Calculated properties

With DFT-r2SCAN, we obtain for Ca2Pt3O8 (space group R-3m) a shear modulus of 47 GPa and a modulus of elasticity in tension of 126 GPa.
With DFT-r2SCAN, we obtain for zircon-type hafnium silicate a shear modulus of 114 GPa and a modulus of elasticity in tension of 296 GPa. Experiment gives it a Young's modulus of 297 GPa (powder, nanoindentation).
With DFT-r2SCAN, we obtain for Sc4Cu2In5 (space group P2/m, monoclinic) a shear modulus of 44 GPa and a modulus of elasticity in tension of 112 GPa.
Calculations on V5Se4 (space group C2/m, monoclinic) with DFT-r2SCAN yield a shear modulus of 42 GPa and a modulus of elasticity in tension of 102 GPa.
With DFT-r2SCAN, we obtain for BeZnGe2As4 (space group I-42m, tetragonal) a shear modulus of 51 GPa and a modulus of elasticity in tension of 124 GPa.
With DFT-r2SCAN, we obtain for BaCu2S2 (space group I41/amd, tetragonal) a shear modulus of 12 GPa and a modulus of elasticity in tension of 34 GPa.
With DFT-r2SCAN, we obtain for Mg2CrIr5B2 (space group P4/mbm, tetragonal) a shear modulus of 118 GPa and a modulus of elasticity in tension of 302 GPa.
With DFT-r2SCAN, we obtain for Cu2GaAlS4 (space group I-4) a shear modulus of 39 GPa and a modulus of elasticity in tension of 101 GPa.
With DFT-r2SCAN, we obtain for EuOsSi2 (space group P21/m) a shear modulus of 64 GPa and a modulus of elasticity in tension of 164 GPa.
Calculations on Li2Sr2Sn3 (space group Cmcm) with DFT-r2SCAN yield a shear modulus of 22 GPa and a modulus of elasticity in tension of 55 GPa.
With DFT-r2SCAN, we obtain for V2MnSi6 (space group C222, orthorhombic) a shear modulus of 161 GPa and a modulus of elasticity in tension of 373 GPa.
With DFT-r2SCAN, we obtain for CaAuGa (space group Pnma, orthorhombic) a shear modulus of 29 GPa and a modulus of elasticity in tension of 77 GPa.
With DFT-r2SCAN, we obtain for NdNiGe3 (space group Cmmm, orthorhombic) a shear modulus of 72 GPa and a modulus of elasticity in tension of 175 GPa.
Calculations on Cd4TeSe3 (space group Pmm2, orthorhombic) with r2SCAN+rVV10 yield a shear modulus of 14 GPa and a modulus of elasticity in tension of 39 GPa.